Hf₂Mo₂CN (Cmmm, #65), using the Ti₂Mo₂CN cell parameters / PW91 / density of states within about 0.2 eV of the Fermi level: 0.590 states/eV per atom
ordered PtIn₁.₅Al₀.₅ (Cmmm, #65), -4.5% isotropic strain within the (001) plane / PBE / density of states within about 0.4 eV of the Fermi level: 0.350 states/eV per atom
AlBN₂ (Cm, #8), -1.6% isotropic strain within the (100) plane / PET-MAD-S 1.6 (machine-learned potential) / energy relative to the unstrained cell: 9.164 meV/atom / mean in-plane stress, positive in tension: -10.33 GPa
zinc-blende GaP (F-43m) / PBEsol / volume: 20.1 Å³/atom; vs expt.: volume = 20.24 Å³/atom (diffraction)
BaPd₂Sb₂ (P4/mmm, #123) / PBEsol / formation energy: -0.70 eV/atom
Ca₆SiGeO₂ (Imm2, #44), uniaxially strained by +2.4% along [100] / PBE / lattice constant a: 6.847 Å / lattice constant b: 9.425 Å / lattice constant c: 6.689 Å / density: 2.871 g/cm³ / mean distance to the nearest neighbour: 2.525 Å / shortest distance from Ge to its first shell of neighbours: 3.075 Å
Zr₃SnO₈ (Pm-3m, #221) / PBEsol / volume: 10.9 Å³/atom
ZnAl₂SiO₆ (P-6m2, #187), external pressure of 3 GPa / revPBE / volume: 10.3 Å³/atom
LuBiTi₂O₆ (P4/mmm, #123) / HSE06 / calculated band gap: 0.00 eV
In2BSb3 (P-3m1) / MS2 / density of states within about 0.2 eV of the Fermi level: 0.439 states/eV per atom
ordered Sn₀.₄Si₀.₆ (Imm2, #44), -1% isotropic strain within the (100) plane / PBEsol / longest distance from Si to its first shell of neighbours: 2.582 Å / strain normal to the (100) plane: 0.609 %
VC (P-6m2), +2% biaxial strain in the (0001) plane / PBEsol / density of states within about 0.2 eV of the Fermi level: 0.849 states/eV per atom / mean Fermi velocity: 2.520 10⁵ m/s / spin polarisation near the Fermi level: -6.47 % / largest spin moment on one atom: 0.523 μB / energy relative to the unstrained cell: 11.45 meV/atom / mean in-plane stress, positive in tension: 10.22 GPa
MgLa₂TiO₆ (P2₁/c, #14), [010]–[100] shear strain: +2.25% / PET-OMat-S (machine-learned potential) / energy relative to the unstrained cell: 1.445 meV/atom / shear stress: 1.663 GPa
EuFe2Al10 (Cmcm) / PBE+U / largest spin moment on one atom: 6.680 μB
In2GaAlAs4 (P-4m2) / LDA / formation energy: -0.28 eV/atom
SnGe2O6 (C222) / PBE / volume: 18.8 Å³/atom
W₂Ti₂S₃Se₅ (P3m1, #156) / PBE+D3(BJ) / volume: 19.4 Å³/atom
WSeS, freestanding sheet, uniaxial ε = +2.25% along the shortest lattice translation / LAK (remark: doubtful) / ionization energy: 5.42 eV
Pb₂Sn₂I₇Br, freestanding sheet / LDA / calculated band gap: 1.99 eV
CdNiCl₄ (C2/m, #12) / LDA (remark: without LO-TO splitting) / highest zone-center phonon frequency: 265 cm-1
InAl₂N₃ (P3m1, #156), -4.5% isotropic strain within the (0001) plane / PBE (remark: doubtful) / mean electronic relative permittivity: 5.797
ordered InSb₀.₇₅As₀.₂₅ (P-43m, #215) / PBEsol (remark: doubtful: it includes the strain energy of another functional's geometry) / formation energy: -0.09 eV/atom
MgPb₂S₂Se (Immm, #71), -3.6% biaxial (001) strain at constant perpendicular cell length / revPBE / calculated band gap: 0.27 eV
WMoS₂Se₂, freestanding sheet, strained +1.5% along both in-plane axes / optB86b-vdW / electron affinity: 4.35 eV